Formula & Space group & Case & Functional & Cell volume per atom [Å3/atom] & lab value \\
\hline
RuO4 & C2/c & -0.75% biaxial strain in the (100) plane & LDA & 13 & - \\
NiO & P42/mmc & -1% uniaxial strain along [100] & PBE & 10 & unstrained NiO (Fm-3m): volume 9.12 Å³/atom (diffraction) \\
ordered W0.75Mo0.25S0.75Se1.25 & No. 8 & - & GFN1-xTB (tight binding) & 18 & - \\
Pt3SSe5 & No. 156 & +3% biaxial strain in the (0001) plane & rev-vdW-DF2 & 20 & - \\
zinc-blende gallium monoarsenide & No. 216 & -3% biaxial strain in the (001) plane & MACE-MPA-0 (machine-learned potential) & 23 & unstrained GaAs (F-43m): volume 22.59 Å³/atom (diffraction) \\
ZrNi6Ge3Si3 & No. 187 & - & PET-OMat-S (machine-learned potential) & 13 & - \\
ordered Mg0.25Cd0.75S0.375Se0.625 & No. 8 & -1% biaxial strain in the (001) plane & MACE-MPA-0 (machine-learned potential) & 28 & - \\
CdSnSi2O7 & No. 5 & - & revPBE & 13 & - \\
Ti4MoAl3 & No. 8 & -1% biaxial strain in the (100) plane & PBEsol & 16 & - \\
LiHgAs3O6 & No. 146 & - & PBEsol & 19 & - \\
Al2PSb & R3m & - & PBE+D3(BJ) & 24 & - \\
GeHfO4 & No. 65 & - & MACE-MPA-0 (machine-learned potential) & 11 & GeHfO4 (I41/a): volume 10.34 Å³/atom (diffraction) \\
layered α-lithium aluminium oxide & - & -0.5% biaxial strain in the (11-20) plane & LDA & 8 & unstrained LiAlO2 (P41212): volume 10.43 Å³/atom (345 K, diffraction) \\
inverse spinel MgGa2O4 & Imma & -2.4% uniaxial strain along [010] & r2SCAN & 10 & - \\
Ga2AlP3 & No. 119 & +0.75% biaxial strain in the (001) plane & MACE-MPA-0 (machine-learned potential) & 21 & - \\
CoNi3Al4 & No. 166 & - & PBEsol & 12 & - \\